First-principles data

Task: estimate the linear response in PBEsol result for CaIn7 [Fm-3m].
Answer: electron-phonon coupling parameter λ_el-ph 0.84

Task: estimate the r²SCAN result for VFe6Ge [R3m].
Answer: cell volume per atom 12.1 Å³ per atom

Q: What does r²SCAN give for CaNiN [P42/mmc]?
A: The cell volume per atom is 14.6 Å³ per atom.
As measured, it has a volume of 14.98 Å³/atom (diffraction).

Q: What does PBEsol give for half-Heusler TiNiSb?
A: The G is 64 GPa and the Young's modulus is 168 GPa.

Q: What does HSEsol give for Mg4CdTe5 [P3m1]?
A: The calculated band gap is 2.42 eV.

Q: What does r²SCAN give for Ac3N2(01-15) [R-3m]?
A: The work function Φ is 2.50 eV.

Q: What does HSE06 give for PrCd3P3 [P6_3/mmc]?
A: The cell volume per atom is 24.1 Å³ per atom.
As measured, it has a volume of 23.51 Å³/atom (diffraction).

Q: What does Boltzmann equation in r2SCAN give for LuMoO4 [C2/c] (remark: without scattering by spins)?
A: The r2SCAN Boltzmann-transport lattice thermal conductivity anisotropy (highest/lowest direction) at 300 K is 1.27, the lattice thermal conductivity along the least conductive direction at 300 K (BTE, r2SCAN) is 4.57 W/m-K and the Tr(κ_L)/3 (r2SCAN, T = 300 K) is 5.24 W/m-K.

Q: What does r²SCAN give for Sc3Ni2Zn9 [Immm]?
A: The cell volume per atom is 15.3 Å³ per atom.

Q: What does r²SCAN give for CsCl-type LuMg?
A: The bulk modulus K is 48 GPa.

Q: What does r2SCAN+U give for CsMgVF6 [Imma]?
A: The total magnetic moment per atom is 0.00 μB per atom.

Task: estimate the r²SCAN result for LiGdCuTe4 [Pmm2].
Answer: E_form -0.76 eV atom⁻¹

Q: What does r²SCAN give for Sc11Ni4Al9 [Cmmm]?
A: The ρ is 3.75 g/cm³, the energy above the lowest-energy combination of other phases is -30 meV atom⁻¹, the crystal binding energy relative to isolated atoms is 4.54 eV atom⁻¹ and the D(E_F) is 0.47 per eV per atom.

Q: What does Boltzmann transport in two models of scattering (r2SCAN's bands fitted to HSE06's, with spin-orbit coupling) give for HgAs2 [P6_3/mmc]?
A: The two-signed Seebeck coefficient S (T = 600 K) is 0.0 μV K⁻¹.

Task: estimate the the Boltzmann equation for a metal (r2SCAN, scaled by Ziman's formula, with PBEsol's spin-orbit correction) result for Hf3CN2 [Immm].
Answer: phonon-limited electrical resistivity at 77 K from the Ziman formula 1.38 μΩ·cm

Q: What does r²SCAN give for the (100) surface of LaEr2Si4 [Immm]?
A: The work function Φ is 3.49 eV.

Task: estimate the Boltzmann equation in the hybrid HSE06 result for Hg2BeTe3 [Cmc2_1] (temperature: 300).
Answer: orientationally averaged κ_ph at T = 300 K from the BTE with HSE06 force constants 1.31 W/m-K, LTC in the most thermally resistive direction at 300 K from the phonon Boltzmann equation at the HSE06 level 1.13 W/m-K, HSE06 Boltzmann-transport lattice thermal conductivity anisotropy (highest/lowest direction) at 300 K 1.35 and avg. phonon linewidth/frequency (300 K, BTE, HSE06) 3.35 %

Task: estimate the r²SCAN result for LiCu2Ge [Fm-3m].
Answer: 300 K resistivity of 8-nm-wide square nanowires from r2SCAN, corrected for spin-orbit interaction where applicable 19.3 μΩ·cm, electron transport relaxation time τ_tr at 300 K (Drude model, r2SCAN, incl. any SOC correction) 11.4 fs, phonon-limited electrical resistivity at 77 K from the Ziman formula 1.31 μΩ·cm, ħω_p (r2SCAN, incl. any SOC correction) 7.71 eV, d ln ρ_e-ph/dT at T = 300 K (r2SCAN, SOC-corrected where applicable) 0.358 % per K and resistivity along the most resistive direction divided by that along the least resistive (r²SCAN, any spin-orbit correction included) 1.00

Q: What does r2SCAN, from the optical spectrum give for L21 Ni2MnGe?
A: The ħω_p (Drude) is 6.13 eV.

Task: estimate the r²SCAN result for Bi3VO7 [P-1].
Answer: electronic part of the relative permittivity at the r²SCAN level 5.45

Task: estimate the HSE06 result for MgZn2(AsO4)2 [P2_1/c].
Answer: calculated smallest direct band-gap energy E_g,dir 5.01 eV and calculated band gap with SOC 4.89 eV

Q: What does r2SCAN+rVV10 give for V5GaC2(001) [Immm]?
A: The surface energy per unit area is 2.74 J/m2.

Q: What does r²SCAN give for YIr2O6 [P-31m]?
A: The cell volume per atom is 12.5 Å³ per atom.

Q: What does r²SCAN give for Th2N2S [P-3m1]?
A: The cell volume per atom is 19.4 Å³ per atom.